the Hubbard-I limit (on PBEsol, with multiplets scaled to measurement) run on CaEuSnCl₆ (P3m1, no. 156) finished: f-ion oxidation state (Hubbard-I) = 2
the Hubbard-I limit (on PBEsol, with multiplets scaled to measurement) run on NaCl-type DyAs finished: f-ion oxidation state (Hubbard-I) = 3, Hubbard-I excitation energy for fⁿ → fⁿ⁺¹ + valence-band hole = 3.2 eV
the Hubbard-I limit (on PBEsol, with multiplets scaled to measurement) run on LiYbCu₂P₂ (P-3m1, no. 164) finished: f-ion oxidation state (Hubbard-I) = 3, Hubbard-I excitation energy for fⁿ → fⁿ⁺¹ + valence-band hole = 0.6 eV
the Hubbard-I limit (on PBEsol, with multiplets scaled to measurement) run on CeP₅ (P2₁/m, no. 11) finished: f-ion oxidation state (Hubbard-I) = 3, Hubbard-I excitation energy for fⁿ → fⁿ⁺¹ + valence-band hole = 4.1 eV